{"compound": "Hf2NiSi2 (hafnium nickel silicide)", "space_group": "Immm", "method": "r²SCAN", "volume per atom [Å^3/atom]": 15.4}
{"compound": "CuAu-type PtNi", "method": "HSE", "remark": "without LO-TO splitting", "highest-frequency Γ mode without LO–TO splitting [cm^-1]": 225}
{"compound": "Y-Au-Li compound Y4Au3Li", "space_group": "P4/mmm", "system": "(001)-plane biaxial strain: +2.4%", "method": "PET-OMat-S (machine-learned potential)", "volume per atom [Å^3/atom]": 24.3}
{"compound": "Sr4AsBiO", "space_group": "I4mm", "method": "r2SCAN+D3(BJ)", "effective mass of electrons [m_e]": 0.26}
{"compound": "MnHfF6 (manganese hafnium fluoride)", "space_group": "R-3", "method": "AM05", "volume per atom [Å^3/atom]": 17.2}
{"compound": "Ga3SbN3As", "space_group": "P3m1", "method": "WC", "near-Fermi-level density of states (DOS, window half-width ≈ 0.2 eV) [states/eV per atom]": 0.248}
{"compound": "A15 IrV3", "system": "[001], [110] shear strain component = +2.25%", "method": "GGA-PBEsol", "near-Fermi-level density of states (DOS, window half-width ≈ 0.2 eV) [states/eV per atom]": 0.663, "energy difference ΔE with respect to the unstrained lattice [meV per atom]": 2.293, "shear stress τ [GPa]": 2.469}
{"compound": "Mg2Hg2S3Se", "space_group": "Pmm2", "method": "r2SCAN+SOC", "formation energy from the elements [eV atom⁻¹]": -0.93}
{"compound": "Bi12SnO20 (bismuth tin oxide)", "space_group": "I23", "method": "HSE", "volume per atom [Å^3/atom]": 16.5}
{"compound": "ZnGeS2", "space_group": "R3m", "method": "r2SCAN+rVV10", "formation energy from the elements [eV atom⁻¹]": -0.56}
{"compound": "CuNiH3 (copper nickel hydride)", "space_group": "Pm-3m", "method": "PET-OMat-S (machine-learned potential)", "incompressibility [GPa]": 137}
{"compound": "Mn3MgSeSTe2", "space_group": "Pm", "method": "HSEsol", "remark": "not the ground state", "net magnetization [μB per atom]": 1.88}
{"compound": "ZnTiGa2", "space_group": "P4/mmm", "system": "on the lattice of MgTiGa2", "method": "GGA-PBEsol", "remark": "without LO-TO splitting", "highest-frequency Γ mode without LO–TO splitting [cm^-1]": 237}
{"compound": "CsRbK2Cd4As4", "space_group": "C2/m", "system": "+1.2% uniaxial strain along [001]", "method": "GGA-PBEsol", "remark": "without LO-TO splitting", "highest-frequency Γ mode without LO–TO splitting [cm^-1]": 199}
{"compound": "MgCuAs (magnesium copper arsenide)", "space_group": "P6_3/mmc", "method": "vdW-DF3-opt1", "volume per atom [Å^3/atom]": 16.9, "experiment": "MgCuAs (P4/nmm): volume = 16.31 Å³/atom (diffraction)"}
{"compound": "Sc3GaN4 (scandium gallium nitride)", "space_group": "C2/m", "method": "PET-MAD-S 1.6 (machine-learned potential)", "volume per atom [Å^3/atom]": 10.9}
{"compound": "TaMo3Au2", "space_group": "Amm2", "method": "HSE", "volume per atom [Å^3/atom]": 16.3}
{"compound": "Zr-Ru-Ni-Zn compound ZrRuNiZn", "space_group": "Pmmm", "method": "GGA-PBEsol", "bulk resistivity at room temperature [μΩ·cm]": 14.7}
{"compound": "chalcopyrite CdSiAs2", "space_group": "I-42d", "method": "PET-OMAD-S (machine-learned potential)", "modulus of rigidity (Hill average) [GPa]": 31.25, "polycrystalline Young's modulus (Hill) [GPa]": 80.83, "elastic tensor component C11 [GPa]": 96.34, "elastic tensor component C12 [GPa]": 51.98, "elastic tensor component C13 [GPa]": 51.07, "elastic tensor component C33 [GPa]": 86.51}
{"compound": "Ta-Mo-Ir compound TaMoIr2", "space_group": "Pmmm", "method": "MACE-MPA-0 (machine-learned potential)", "incompressibility [GPa]": 290}
{"compound": "Li2Pb2S3 (lithium lead sulfide)", "space_group": "C2/m", "method": "PET-OMAD-S (machine-learned potential)", "modulus of rigidity (Hill average) [GPa]": 17.18, "polycrystalline Young's modulus (Hill) [GPa]": 42.66, "ν (Hill average)": 0.241, "polycrystalline longitudinal elastic wave velocity v_l [km/s]": 3.010, "isotropic aggregate V_S [km/s]": 1.757, "elastic Debye temperature θ_D [K]": 206.0}
{"compound": "Na2LiTlI4 (sodium lithium thallium iodide)", "space_group": "Cmmm", "system": "(010)-plane biaxial strain: +1%", "method": "RS-DDH", "calculated minimum direct energy gap [eV]": 4.824}
{"compound": "LiNbO3-type PbZnO3", "space_group": "R3c", "method": "r²SCAN", "cell parameter a [Å]": 5.429, "lattice constant c [Å]": 14.35, "ρ [g/cc]": 8.716, "⟨d_NN⟩ [Å]": 2.045, "mean nearest-neighbour (NN) distance of zinc for a coordination number of 6 [Å]": 2.143, "experiment": "a = 5.416, c = 14.332 Å (powder, synchrotron X-ray diffraction)"}
{"compound": "Cd7S4TeSe2", "space_group": "Cm", "method": "r²SCAN", "frequency of the lowest Γ-point optical mode (negative values denote imaginary frequencies) [cm^-1]": 25.90}